Calculated properties

crystal	space group	functional	result	lab value
I6NaRbTe	P312	DFT (r2SCAN)	density 3.800 g/cm³; mean distance to the nearest neighbour 3.072 Å; lattice constant a 7.985 Å; mean distance from the I site to its 2 nearest neighbours 3.076 Å	-
CSnYZr	P63mc	DFT (r2SCAN)	density 6.463 g/cm³; mean distance to the nearest neighbour 2.561 Å; lattice constant a 3.481 Å; lattice constant c 15.22 Å; mean distance from the Y site to its 3 nearest neighbours 2.480 Å	-
C3Ti2V2	I4/mmm	DFT (r2SCAN)	density 5.196 g/cm³; mean distance to the nearest neighbour 2.039 Å; lattice constant a 4.168 Å; lattice constant c 8.595 Å; mean distance from the V site to its 5 nearest neighbours 2.068 Å	-
AuCoS2	R-3m	DFT (r2SCAN)	density 7.885 g/cm³; mean distance to the nearest neighbour 2.264 Å; lattice constant a 3.358 Å; lattice constant c 20.70 Å; mean distance from the Au site to its 2 nearest neighbours 2.313 Å	-
AgGa2LiTe4	I-4	DFT (r2SCAN)	density 5.234 g/cm³; mean distance to the nearest neighbour 2.670 Å; lattice constant a 6.363 Å; lattice constant c 11.98 Å; mean distance from the Te site to its 4 nearest neighbours 2.704 Å	-
C2GaGeNb4	P-6m2	DFT (r2SCAN)	density 7.750 g/cm³; mean distance to the nearest neighbour 2.338 Å; lattice constant a 3.204 Å; lattice constant c 12.96 Å; mean distance from the Ga site to its 12 nearest neighbours 3.010 Å	-
Cd2Li2Rb2SSe3	C2	DFT (r2SCAN)	density 4.256 g/cm³; mean distance to the nearest neighbour 2.797 Å; lattice constant a 6.090 Å; lattice constant b 14.28 Å; lattice constant c 6.091 Å; β of the conventional cell 90.20 °	-
Be2CdSe4Zn	R3m	DFT (r2SCAN)	density 4.994 g/cm³; mean distance to the nearest neighbour 2.314 Å; lattice constant a 3.890 Å; lattice constant c 38.96 Å; mean distance from the Be site to its 4 nearest neighbours 2.311 Å	-
Be4SeS3	Amm2	hybrid DFT (HSE06)	density 2.799 g/cm³; mean distance to the nearest neighbour 2.107 Å; lattice constant a 3.500 Å; lattice constant b 8.393 Å; lattice constant c 8.532 Å; mean distance from S to its 4 nearest neighbours 2.115 Å	-
AlHfPd2	I4/mmm	DFT (PBEsol)	density 10.87 g/cm³; mean distance to the nearest neighbour 2.749 Å; lattice constant a 4.500 Å; lattice constant c 6.313 Å; shortest distance from Pd to another atom 2.749 Å	-
thallium hexafluorophosphate	R-3m	DFT (r2SCAN)	density 4.925 g/cm³; mean distance to the nearest neighbour 1.789 Å; lattice constant a 7.423 Å; lattice constant c 7.405 Å; mean distance from the P site to its 6 nearest neighbours 1.619 Å	TlPF6 (phase not stated): density = 4.6 g/cm³ (298 K)
PS2Se2Tl	P1	DFT (r2SCAN)	density 4.561 g/cm³; mean distance to the nearest neighbour 2.194 Å; lattice constant a 5.940 Å; lattice constant b 5.947 Å; lattice constant c 6.221 Å; mean distance from the Tl site to its 4 nearest neighbours 2.650 Å	-
Ag7AuSb2Sn2	Fmm2	DFT (r2SCAN)	density 9.530 g/cm³; mean distance to the nearest neighbour 2.839 Å; lattice constant a 8.525 Å; lattice constant b 8.554 Å; lattice constant c 13.70 Å; mean distance from Ag to its 9 nearest neighbours 2.948 Å	-
C2Nb3	C2/m	DFT (r2SCAN)	density 7.649 g/cm³; mean distance to the nearest neighbour 2.164 Å; lattice constant a 5.462 Å; lattice constant b 9.420 Å; lattice constant c 5.436 Å; β of the conventional cell 110.0 °	-
PtSiZr	Pnma	DFT (PBEsol)	density 10.83 g/cm³; mean distance to the nearest neighbour 2.564 Å; lattice constant a 6.578 Å; lattice constant b 3.889 Å; lattice constant c 7.536 Å; mean distance from the Zr site to its 15 nearest neighbours 3.041 Å	a = 6.597, b = 3.902, c = 7.539 Å (quoted from experiment, on the paper's own axes)
SrAg2SiS4	I222	DFT (r2SCAN)	density 4.337 g/cm³; mean distance to the nearest neighbour 2.353 Å; lattice constant a 6.747 Å; lattice constant b 6.839 Å; lattice constant c 7.628 Å; mean distance from the Sr site to its 8 nearest neighbours 3.211 Å	SrAg2SiS4 (tetragonal, I-42m): density = 4.379 g/cm³ (X-ray density)